Simulation summary

We ran PBEsol on a neutral Sb vacancy (site 3 of 5) in InAl4Sb5 (P1) (30-atom cell) and found that its average outward relaxation of the first-neighbor shell around the defect is -0.675 angstrom and its largest displacement magnitude among host-lattice atoms is 2.830 angstrom.

When GeSiO$_4$ (001) (#14) (slab thickness = 9.4 Å) is calculated with LAK (remark: doubtful: it includes the strain energy of another functional's geometry), the surface energy σ is 1.80 J m-2.

We ran MACE-MPA-0 (machine-learned potential) on MgZnO2 (P-4m2) and found that its volume per atom is 12.3 A^3/atom.

In experiments on TiO2 (TiO2 (B), C2/m), the band gap is 3.0 eV (n-type). When TiO$_2$-B (100) (slab thickness = 11.8 Å) is calculated with PBE, the theoretical bandgap is 2.82 eV.

We ran r2SCAN on As$_{P}$[0] (site 2 of 3) in Nb$_2$Ta$_2$AsP$_3$ (#8) (supercell of 24 atoms) and found that its average outward relaxation of the first-neighbor shell around the defect is 0.042 angstrom and its largest displacement magnitude among host-lattice atoms is 0.046 angstrom.

When Hf$_3$Ge$_3$N$_4$O$_6$ (#38) is calculated with MACE-MPA-0+D3(BJ) (machine-learned potential), the Debye temperature from elastic constants is 423.7 K.

When Va$_{Mo}$[0] in MoW$_2$Si$_6$ (#21) (relative to the pure elements, supercell of 36 atoms) is calculated with RPBE (remark: doubtful: it includes the strain energy of another functional's geometry), the formation energy is 2.33 eV.

We ran PBE0@PBE on zircon-type ZrSiO$_4$ (110) (slab thickness = 4.7 Å) and found that its theoretical lowest direct bandgap is 6.614 eV.

We ran HSE06@PBE on the (001) surface of orthorhombic BaCl2 (Pnma) (9.4 Å film) and found that its electron affinity (EA) is 1.28 eV.

We ran WC on GaLuO3 (Cm) and found that its conduction-band effective mass is 0.30 m₀.

Experimentally, SiC (phase not stated) has a work function of 3.5 eV (thermionic emission). We ran PBEsol on SiC (100) (#40) (slab thickness = 5.7 Å) and found that its workfunction is 4.63 eV.

We ran PBEsol on D023 Al$_3$Zr (100) (slab thickness = 6.0 Å) and found that its surface energy σ is 1.88 J m-2.

We ran MACE-MPA-0+D3(BJ) (machine-learned potential) on GaIn$_2$P$_3$ (11$\bar{2}$0) (#156) (slab thickness = 6.1 Å) and found that its surface energy σ is 0.79 J m-2.

When Al$_4$Sb$_3$N (#215) is calculated with MS2 (remark: doubtful), the D(E) averaged from about 0.4 eV below to about 0.4 eV above E$_F$ is 0.270 states/eV per atom.

When Cu$_{i}$[0] in Ge$_5$SiN$_8$ (#6) (relative to the pure elements, supercell of 28 atoms) is calculated with PBEsol, the formation energy is 3.00 eV.

When an ultrathin sheet of MoWO$_6$ (#6) (1L nanosheet) is calculated with PBE0@PBE (remark: doubtful), the electron affinity (EA) is 6.27 eV.

We ran HSE06@PBE on SnGeS4 (I41/a) and found that its theoretical lowest direct bandgap is 2.251 eV.

We ran MACE-MPA-0 (machine-learned potential) on the (100) surface plane of DyFe2Ge2 (dysprosium iron germanide) (I4/mmm) (4.0 Å thick layer) and found that its surface energy σ is 1.43 J m-2.

When an ultrathin sheet of CdI2-type SnSe$_2$ (1L nanosheet) is calculated with LDA, the valence band maximum below the vacuum level is 6.17 eV.

In the lab, NiSi (Pnma) shows a volume of 12.15 Å³/atom (diffraction). When orthorhombic NiSi (#62) is calculated with PET-OMat-S (machine-learned potential) (remark: doubtful: it relaxed to a cell whose proportions differ from the given one's by over 8%), the volume per atom is 12.1 A^3/atom.

We ran PBEsol on Pb$_{In}$ in a sheet of GaInSe$_2$ (site fraction 1/9) (remark: doubtful) and found that its workfunction is 4.59 eV.

When P$_{Se}$ (site 1 of 3) in Sb$_2$As$_2$Se$_3$Te$_3$ (#8) (site fraction 1/9) is calculated with MACE-MPA-0+D3(BJ) (machine-learned potential), the substitutional energy is 1.12 eV.

When PtIrSi$_2$ (#31) is calculated with PET-MAD-S 1.6 (machine-learned potential), the isotropic shear modulus μ (Hill approximation) is 102.2 GPa, the VRH-averaged elastic modulus E is 257.7 GPa, the ν$_{VRH}$ is 0.262, the polycrystalline longitudinal elastic wave velocity v$_l$ is 5.013 km/s, the transverse acoustic velocity v$_T$ in polycrystalline form is 2.849 km/s and the Debye temperature from elastic constants is 385.6 K.

We ran r2SCAN+D3(BJ) on Va$_{Sc}$[0] (site 1 of 2) in AlGaSc$_2$O$_6$ (#146) (relative to the pure elements, supercell of 40 atoms) and found that its formation energy is 13.69 eV.